Cu3Al (space group P63/mmc), neutral H interstitial, 24-atom cell, Al-rich | PET-OMAD-S (machine-learned potential) | ΔEf: 0.25 eV
Sn5HgSe6 (space group C2/m) | HSE06 hybrid DFT | calculated band gap: 0.00 eV
L12 Ag3In, Bi_In, 1 of 8 replaced | PET-OMAD-S (machine-learned potential) | substitution energy E_sub: 0.54 eV
Ba4PdCuZn2 (space group No. 187), (11-20) surface plane, 8.9 Å thick film | HSE06 hybrid DFT | calculated band gap: 0.00 eV
InGaAlAs3 (space group No. 156), (11-20) surface plane, 8.2 Å thick film | r2SCAN meta-GGA | surface formation energy: 0.65 J/m2
VW3 (space group No. 225) | DFT-LDA | density of states within about 0.2 eV of the Fermi energy: 0.414 states/eV per atom | mean Fermi velocity ⟨vF⟩: 7.346 10⁵ m/s
Sn2Te3 (space group No. 166), atomically thin sheet, 1 ML | r2SCAN+rVV10+SOC (remark: doubtful) | density of states within about 0.2 eV of the Fermi energy: 0.471 states/eV per atom
Li2UBr6 (space group P-31c) | HISS (remark: not the ground state) | magnetization M: 0.22 μ_B/atom
Sc8As4S3 (space group No. 12), As_S (q = 0) (site 1 of 2), 30 atoms per supercell | HLE17 | density of states within about 0.4 eV of the Fermi energy: 0.507 states/eV per atom
ordered TiIn0.5Ga0.5 (space group No. 123), V_In (q = 0), 32-atom cell, μi = μi(pure element) | r2SCAN+D3(BJ)-ATM | ΔEf: 2.30 eV
Heusler FeCo2Ge, Zr_Fe, 1 of 8 replaced | r2SCAN meta-GGA | density of states within about 0.4 eV of the Fermi energy: 0.276 states/eV per atom | DOS spin polarization near EF: 28.69 % | net spin magnetic moment per cell: 44 μB | highest spin magnetic moment among all atomic sites: 3.090 μB
ZrIrSn (space group No. 190), Cd_Sn, 1 of 12 replaced | r2SCAN+SOC | density of states within about 0.4 eV of the Fermi energy: 0.378 states/eV per atom
MnAu2 (space group Pnma), Mo substituting for Mn, 1 in 8 | AM05 (remark: doubtful: it includes the strain energy of another functional's geometry) | substitution energy E_sub: 0.95 eV
CaPtSi (space group No. 198), (001) surface plane, 12.6 Å thick film | HSE06 hybrid DFT | E_vac − EF: 3.79 eV
Ta3AlC2 (space group P63/mmc) | SCAN+rVV10 | density of states within about 0.4 eV of the Fermi energy: 0.178 states/eV per atom
ordered HfS0.8Se1.2 (space group No. 2), Cl_S (site 2 of 2), 1 of 8 replaced | MN12-L | calculated widest DOS gap near the Fermi level EF: 1.125 eV | calculated E_LUMO − E_HOMO: 0.000 eV [measured: undoped HfS0.8Se1.2 (alloy, CdI2-type layered hexagonal, P-3m1): band gap = 1.54 eV (300 K, optical absorption)]
karrooite (magnesium dititanate) (space group No. 63), vanadium on the magnesium site, 1 of 6 replaced | r2SCAN meta-GGA (remark: doubtful: differences from other cells or methods may come from unequal k-meshes, smearings or other settings) | highest spin magnetic moment among all atomic sites: 1.581 μB
Mn2CoIn (space group No. 216), Zn_Co, 1 of 8 replaced | r2SCAN meta-GGA (remark: doubtful) | substitution energy E_sub: 0.10 eV
ZrCu3 (space group No. 194) | WC (remark: doubtful: it includes the strain energy of another functional's geometry) | ΔHf: -0.09 eV atom⁻¹
MgCr2O4 (magnesium chromite) (space group No. 141), Pt_Cr, 1 of 8 replaced | revTPSS | net spin magnetic moment per cell: 2.001 μB | highest spin magnetic moment among all atomic sites: 2.752 μB
Zr6N2O (space group No. 58), B_i (q = 0), 36 atoms per supercell | DFT (PBEsol) | density of states within about 0.4 eV of the Fermi energy: 0.625 states/eV per atom
MgFeRhPt (space group No. 216), (110) surface plane, 6.4 Å thick film | HSE06 hybrid DFT | E_vac − EF: 4.29 eV
FrK2NbO4 (space group No. 121), (100) surface plane, 9.7 Å thick film | DFT (PBEsol) | calculated direct band gap: 2.954 eV
CaHCl2 (space group No. 2), Se_Cl (site 1 of 2), 1 of 20 replaced | SCAN+rVV10 | net spin magnetic moment per cell: 1 μB | highest spin magnetic moment among all atomic sites: 0.526 μB